Computed values

Li2AgCuF6 (space group R-3) by HSE06 -> magnetic moment 0.00 μB/atom
monoclinic Yb2O3 by r²SCAN -> theoretical density 10.09 g/cm3, energy relative to the most stable decomposition products 45 meV atom⁻¹, cohesive energy (E_coh) 5.94 eV per atom [observed: Yb2O3 (Ia-3): density = 9170 kg/m³]
PbV3O6(PO4) (space group Pna21) by HSE06 -> calculated smallest direct gap 2.62 eV, theoretical density 4.15 g/cm3
ordered NiSb1.5As1.5 (space group R-3) by r²SCAN -> calculated Eg 0.00 eV
SrCrO4 (space group I41/a) by PBE -> volume per atom 14.3 A^3/atom [observed: SrCrO4 (P21/c): volume = 14.26 Å³/atom (diffraction)]
Ir4PtB2 (space group R-3m) by r²SCAN -> formation enthalpy -0.15 eV per atom
CsLaO2 (space group P63/mmc) by r²SCAN+rVV10 -> theoretical density 6.06 g/cm3, energy relative to the most stable decomposition products -83 meV atom⁻¹, cohesive energy (E_coh) 5.55 eV per atom
RbGd2Cl7 (space group Cmmm) by r²SCAN -> formation enthalpy -2.54 eV per atom
LuTiSn (space group I4/mmm) by r²SCAN -> shear modulus 44.9 GPa, modulus of elasticity in tension 114 GPa
YBi2O4Cl (space group P4/mmm) by r²SCANh -> magnetic moment 0.00 μB/atom
CsLa2I5 (space group Cmcm) by HSE06+D3 -> calculated Eg 0.59 eV
RbSrHgBi (space group F-43m) by HSE06 -> calculated smallest direct gap 1.21 eV